First-principles data

rigid-ion Morse (force field) gives Ca2SiGeO6 (Fm-3m) a shear modulus (Hill average) of 114.9 GPa, a Young's modulus (Hill average) of 294.5 GPa, an elastic constant C11 of 305.3 GPa, an elastic constant C12 of 183.9 GPa, an elastic constant C44 of 176.0 GPa and a Poisson's ratio (Hill average) of 0.281.
r2SCAN meta-GGA predicts that PbSnSSe (R3m) (+2.4% (0001) biaxial strain) has a volume of 27.5 Å³ per atom.
r2SCAN+SOC gives ScCdNi4 (F-43m) (+2% uniaxial strain along [001]) a density of states within about 0.2 eV of the Fermi level of 0.639 states/eV per atom, an energy relative to the unstrained cell of 2.718 meV/atom and a uniaxial stress, positive in tension of 3.270 GPa.
MACE-MPA-0 (machine-learned potential) predicts that LiC (Immm) has a volume of 11.7 Å³ per atom. Measurements on it find a volume of 11.99 Å³/atom (diffraction).
BLYP gives InBN$_2$ (P$\bar{4}$m2) an electron effective mass of 0.19 electron masses.
GGA-PBEsol gives In$_5$P$_2$AsSb$_2$ (R3m) a lowest optical phonon at the zone centre (negative if imaginary) of 26.36 cm⁻¹.
rVV10 predicts that LiS$_8$ (P$\bar{1}$) (at a pressure of 6 GPa) has a lowest optical phonon at the zone centre (negative if imaginary) of 67.33 cm⁻¹.
GGA-PBEsol gives Mg$_2$Rh$_3$In (Cmmm) (-0.75% uniaxial deformation along [100]) (remark: without LO-TO splitting) a highest zone-center phonon of 312 cm⁻¹.
r2SCAN meta-GGA predicts that CdAlAsSe (R3m) (-1% (0001) biaxial strain) has a volume of 25.1 Å³ per atom.
rVV10 predicts that Ge$_2$PtS$_6$ (C2/m) has a lowest optical phonon at the zone centre (negative if imaginary) of 86.08 cm⁻¹.
HSEsol+SOC gives PbCd$_4$Te$_2$Se$_3$ (Cm) a volume of 31.5 Å³ per atom.
r2SCAN meta-GGA gives Ta$_3$VC$_2$Si$_2$ (Pm) a volume of 13.2 Å³ per atom.